Computed values

monoclinic ZnWO4, uniaxially strained by -0.75% along [100] / HSE06@PBE / calculated minimum direct band gap: 4.760 eV
ordered Sc0.5Al0.5N [P4/mmm] / GGA-PBE (remark: without LO-TO splitting) / ω_max(Γ): 616 cm^-1
TaMnRuAl [F-43m] / r²SCAN / magnetization M: 0.25 μB per atom
Ag3Sn [Pm-3m] / GGA-PBEsol / V/N: 18.2 Å^3/atom [experiment: Ag3Sn (Pmmn): volume = 18.49 Å³/atom (diffraction)]
ordered HfW0.5Mo1.5N3 [P3m1] / r²SCAN / V/N: 10.6 Å^3/atom
Ti4VN5 [Immm] / vdW-DF2 / heat of formation: -1.79 eV/atom
La2ScAlO6 [P4/mmm] / MACE-MPA-0 (machine-learned potential) / minimum optical phonon frequency ω_min at the Γ point (imaginary modes negative): -94.89 cm^-1
K2PdBr4 [P4/mmm] / RPBE / V/N: 39.7 Å^3/atom [experiment: volume = 33.79 Å³/atom (diffraction)]
CdZn2In2O6 [R3m] / GGA-PBEsol / V/N: 13.5 Å^3/atom
Au2CoSn [Fm-3m] / MACE-MPA-0 (machine-learned potential) / V/N: 17.7 Å^3/atom
IrPt2Te6 [C2/m] / PET-OMAD-S (machine-learned potential) / Hill-averaged shear modulus GH: 25.60 GPa / Young's modulus E in the Hill approximation: 67.92 GPa
KLaTi2O6 [P4/mmm] / GGA-PBE / heat of formation: -3.07 eV/atom
InGaN2 [P3m1] / GGA-PBE / V/N: 13.8 Å^3/atom
PtPdCo2Ge4 [Pm] / r²SCAN / DOS near EF (about ±0.2 eV): 0.253 states/eV per atom
SnSSe, sheet, -1.2% biaxial strain in its plane / GGA-PBEsol (remark: without LO-TO splitting) / ω_max(Γ): 334 cm^-1
Ca2H3NO6 [P-62m] / TASK / mh* (harmonic average over directions): 4.308 m_e
ordered Ta0.5Nb0.5N [P3m1] / LDA / heat of formation: -1.31 eV/atom
NbSi3C4 [P-4m2] / GFN1-xTB (tight binding) / minimum optical phonon frequency ω_min at the Γ point (imaginary modes negative): 132.0 cm^-1
Ti5Cr2N7 [C2/m], C2/m site ordering, fraction of unlike pairs = 38% / SevenNet-0 (machine-learned potential) / Hill-averaged shear modulus GH: 84.12 GPa / Young's modulus E in the Hill approximation: 225.6 GPa / Poisson's ratio (Voigt–Reuss–Hill average): 0.341 / polycrystalline longitudinal elastic wave velocity vl: 7.915 km/s / speed of sound (shear waves, polycrystal): 3.889 km/s / θD^el: 615.8 K
alpha-LiBi / PW91 / V/N: 24.2 Å^3/atom
Na2In3Sn2Pb [Pmmm] / GGA-PBEsol / DOS at EF: 0.506 states/eV per atom
CaMnP2O7 [P-1] / PBE+U / largest atomic spin magnetic moment: 4.670 Bohr magnetons
Na6AsBi [P-6m2] / PBE+D3(BJ) / heat of formation: -0.43 eV/atom
SnCuO2 [P4mm] / LDA / heat of formation: -0.92 eV/atom